Calculated properties

Formula; Symmetry; Case; Theory; Remark; Result; measured
HfNi2B2; No. 69; -; r²SCAN; -; "lattice constant a 4.814 Å; lattice constant b 4.815 Å; lattice constant c 8.709 Å; density 10.45 g/cm³; mean distance to the nearest neighbour 2.073 Å; mean distance from Hf to its 16 nearest neighbours 2.664 Å"; -
Al2PAs; No. 160; biaxially strained by +0.75% in the (0001) plane; r²SCAN; -; "lattice constant a 3.970 Å; lattice constant c 19.24 Å; density 3.033 g/cm³; mean distance to the nearest neighbour 2.399 Å; shortest distance from P to its first shell of neighbours 2.372 Å; longest distance from P to its first shell of neighbours 2.409 Å"; -
TaNb3Se2; No. 99; biaxially strained by +3% in the (001) plane; r2SCAN+D3(BJ); -; "lattice constant a 3.480 Å; lattice constant c 9.618 Å; density 8.805 g/cm³; mean distance to the nearest neighbour 2.718 Å; shortest distance from Se to its first shell of neighbours 2.694 Å; longest distance from Se to its first shell of neighbours 2.763 Å"; -
ScAlN2; No. 160; -; PBEsol; -; "lattice constant a 3.250 Å; lattice constant c 16.20 Å; density 3.359 g/cm³; mean distance to the nearest neighbour 1.948 Å; shortest distance from N to its first shell of neighbours 1.894 Å; longest distance from N to its first shell of neighbours 2.126 Å"; -
In4P2AsSb; P3m1; -; r²SCAN; -; "lattice constant a 4.314 Å; lattice constant c 14.23 Å; density 5.195 g/cm³; mean distance to the nearest neighbour 2.615 Å; shortest distance from Sb to its first shell of neighbours 2.744 Å; longest distance from Sb to its first shell of neighbours 2.833 Å"; -
Sr2AgAs; No. 225; -; r²SCAN; -; "lattice constant a 7.663 Å; density 5.285 g/cm³; mean distance to the nearest neighbour 3.318 Å"; -
MgScPt; Cmcm; -4.5% biaxial strain in the (001) plane; r²SCAN; -; "lattice constant a 4.132 Å; lattice constant b 8.835 Å; lattice constant c 5.898 Å; density 8.153 g/cm³; mean distance to the nearest neighbour 2.681 Å; shortest distance from Pt to its first shell of neighbours 2.655 Å"; -
L11 PtPd; -; -; r²SCAN; -; "lattice constant a 2.765 Å; lattice constant c 13.64 Å; density 16.63 g/cm³; mean distance to the nearest neighbour 2.765 Å; shortest distance from Pt to another atom 2.765 Å"; -
SbB3O6; No. 5; -; r²SCAN; doubtful: two programs disagree under PBEsol; "lattice constant a 7.138 Å; lattice constant b 4.991 Å"; -
Rh2O3(II)-type diindium trioxide; -; biaxially strained by -3% in the (010) plane; HSE06; -; "lattice constant a 7.729 Å; lattice constant b 5.646 Å; lattice constant c 5.429 Å; density 7.785 g/cm³; mean distance to the nearest neighbour 2.107 Å; shortest distance from O to its first shell of neighbours 2.106 Å"; "In2O3 (Pbcn): a = 7.929, b = 5.482, c = 5.59 Å (powder, on the paper's own axes); unstrained In2O3 (D5_3, Ia-3): density 7.179 g/cm³"
GaAl5P5As; No. 8; under 1 GPa pressure; r²SCAN; -; "lattice constant a 16.89 Å; lattice constant b 3.883 Å; lattice constant c 7.765 Å; density 2.910 g/cm³; mean distance to the nearest neighbour 2.366 Å; shortest distance from Al to its first shell of neighbours 2.358 Å"; -
VPt4; I4/m; -; r²SCAN; -; "lattice constant a 6.186 Å; lattice constant c 3.859 Å; density 18.70 g/cm³; mean distance to the nearest neighbour 2.715 Å"; -